Simulation summary

Crystal	Space group	Case	Functional	Remark	Result	experiment
Ba6Se3TeS2	#12	-3% biaxial strain parallel to (001)	r2SCAN meta-GGA	-	cell parameter a 14.38 Å; b-axis lattice constant 6.472 Å; unit-cell edge length c 9.585 Å; calculated density 4.919 g/cm3; avg. NN distance rNN 3.203 Å; min. Se–1NN distance 3.236 Å	-
Rb2KPdCl5F	#8	-	DFT (PBEsol)	without LO-TO splitting	highest-frequency Γ mode without LO–TO splitting 443 cm^-1	-
rock-salt TiC	Fm-3m	+0.75% uniaxial strain along [001]	MEAM (force field)	-	strain energy per atom 0.913 meV per atom; applied uniaxial stress (σ > 0 for tension) 3.574 GPa	-
InAl4As4Sb	#44	-	r2SCAN meta-GGA	-	atomic volume 25.2 Å³/atom	-
Ga4SbP3	#215	-	PET-MAD-S 1.6 (machine-learned potential)	-	formation energy from the elements -0.38 eV per atom	-
Ga3AlN3As	Pm	-	SCAN	-	DOS near EF (about ±0.4 eV) 0.048 states/eV per atom	-
LiGaSbH	#156	-	DFT (PBEsol)	-	atomic volume 18.6 Å³/atom	-
W4Nb3Mo	#8	-	DFT-LDA	-	atomic volume 16.0 Å³/atom	-
MgYPd4	#216	-	DFT (PBEsol)	-	formation energy from the elements -0.70 eV per atom	-
NiAs-type BaO	P63/mmc	-2.4% uniaxial strain along [1-100]	DFT-LDA	-	computed VBM–CBM gap 2.41 eV	unstrained BaO (Fm-3m): band gap 3.95 eV
CdB2SiO6	R-3	-	r2SCAN meta-GGA	-	lowest q = 0 optical phonon frequency ν_opt (minus sign if imaginary) 152.2 cm^-1; average high-frequency dielectric constant 3.257; orientationally averaged refractive index in the long-wavelength limit 1.805; linear birefringence (e-ray index minus o-ray index) -0.085	-
CsZnI3	#36	-	DFT-LDA	doubtful: it relaxed to a cell whose proportions differ from the given one's by over 8%	formation energy from the elements -1.34 eV per atom	-